Calculated properties

SnMgSeTe in P63mc by HSE06 -> computed band-gap energy 1.23 eV
Li4SrAs2 in R-3m by PBEsol -> C13 10.85 GPa, C33 86.12 GPa, C44 26.57 GPa, VRH Poisson's ratio 0.167, polycrystalline longitudinal sound velocity 5.026 km s⁻¹, transverse wave speed cT in a polycrystalline solid 3.179 km s⁻¹
2H-SnS2 in P-3m1 by r2SCAN+D3(BJ) (remark: doubtful: two programs disagree under rev-vdW-DF2) -> c-axis phonon thermal conductivity κph at T = 300 K 2.292 W m-1 K-1 [experiment: SnS2 (P-3m1): thermal conductivity = 3.45 W/(m K) (nanostructure, 16 nm, in the basal plane, 295 K, microfabricated thermoelectric measurement platform)]
CuNi2Co3 in P4/mmm by PBEsol -> wavenumber of the lowest-lying optical phonon at the Brillouin zone centre (negative if imaginary) 110.0 cm⁻¹
TiRh4Al3 in P4/mmm by PBEsol -> bulk modulus B0 213 GPa
3R-TaSe2, at 4 GPa by rVV10 -> wavenumber of the lowest-lying optical phonon at the Brillouin zone centre (negative if imaginary) 137.1 cm⁻¹
SnPb4SeTe4 in C2/m, +2% uniaxial strain along [001] by r2SCAN -> computed band-gap energy 0.53 eV
SO2 in P21 by rVV10 (remark: without LO-TO splitting) -> highest optical phonon frequency at Γ 1224 cm⁻¹ [experiment: SO2 (Aea2): highest zone-centre phonon = 1322 cm⁻¹ (infrared absorption)]
Pb3ZnSe2Te2 in R3m by HSE06 -> ΔEf -0.47 eV per atom
CdS in R3m by HSE06 -> computed Eg (direct) 2.158 eV [experiment: CdS (hexagonal, P63mc): band gap = 2.42 eV]
W2B in I4/mcm, +4.5% uniaxial strain along [100] by WC -> mean density of states in a window of roughly ±0.2 eV centred on EF 0.582 states/eV per atom
MgGa2SiO6 in R3 by HSE06 -> computed band-gap energy 5.64 eV
MgSn in P-6m2, on the lattice of InSn by r2SCAN (remark: doubtful) -> average Fermi velocity 12.81 10⁵ m/s
ZrRu2Sb in P4/mmm by PBEsol -> C13 159.0 GPa, C33 318.9 GPa, C44 71.41 GPa, free-carrier plasma energy averaged over all directions 3.679 eV, free-carrier plasma energy in the ab plane 2.792 eV, c-axis Drude plasma frequency 5.002 eV
L12 Ni3Sn in Pm-3m, +0.8% uniaxial strain along [001] by PET-OMAD-S (machine-learned potential) -> wavenumber of the lowest-lying optical phonon at the Brillouin zone centre (negative if imaginary) 144.3 cm⁻¹
HfAuGa in F-43m by PBEsol on HSE06 bands + spin-orbit coupling -> directionally averaged electron mobility at 300 K 331.3 cm²/(V s), directionally averaged hole mobility at 300 K 78.58 cm²/(V s)
Hg4CdSe2Te3 in Imm2, +0.5% biaxial strain in the (010) plane by HSE06 -> strain energy 0.400 meV atom⁻¹, average of the two in-plane principal stresses (tension taken as positive) 0.366 GPa
YAgSSe in Cmm2 by HSE06 -> computed band-gap energy 1.84 eV
ordered Cd0.75Hg0.25Te in R3m by PBEsol (remark: doubtful: the gap is so narrow that the bands may be crossed or inverted) -> computed Eg (direct) 0.129 eV [experiment: Cd0.75Hg0.25Te (alloy, F-43m): optical gap = 1.03 eV (film, electrodeposited, annealed at 300 C, optical absorption)]
GaAl2B2N5 in R3m, -2.25% biaxial strain in the (0001) plane by r2SCAN -> wavenumber of the lowest-lying optical phonon at the Brillouin zone centre (negative if imaginary) 113.7 cm⁻¹, lattice thermal conductivity at 300 K, averaged over x, y and z 19.87 W m-1 K-1, κ_lat ⊥ c at 300 K 21.02 W m-1 K-1, directionally averaged lattice thermal conductivity at 300 K without isotope scattering 20.16 W m-1 K-1
α-Li2O, +4.5% uniaxial strain along [001] by PBEsol -> strain energy 10.07 meV atom⁻¹, σ (uniaxial, tension positive) 8.866 GPa
InAl5AsSb5 in P3m1, +3% biaxial strain in the (11-20) plane by HSE06 -> V/N 30.5 A^3/atom
YCuSe2 in P2/m, on the lattice of YCuS2 by GW (G0W0 from r2SCAN) -> computed band-gap energy 0.91 eV
CdAu2GeS2Se2 in C2 by HSE12 -> computed band-gap energy 2.31 eV